Computed values

Sr2PdZnO4 [P4/mmm] / GGA-PBEsol / cell volume per atom: 17 Å³/atom
SiSn [Fm-3m] / WC (remark: doubtful: it includes the strain energy of another functional's geometry) / relative total energy (Cm phase taken as zero): 137.7 meV atom⁻¹
SnSb [P-6m2] / DFT-LDA / cell volume per atom: 26 Å³/atom; vs lab value: SnSb (Fm-3m): volume = 28.79 Å³/atom (diffraction)
sodium hydroxide (NaOH) [R3m], [0001]–[11-20] shear strain: +0.75% / PET-OMat-S (machine-learned potential) / E_strained − E_unstrained: 0.041 meV atom⁻¹ / τ_shear: 0.167 GPa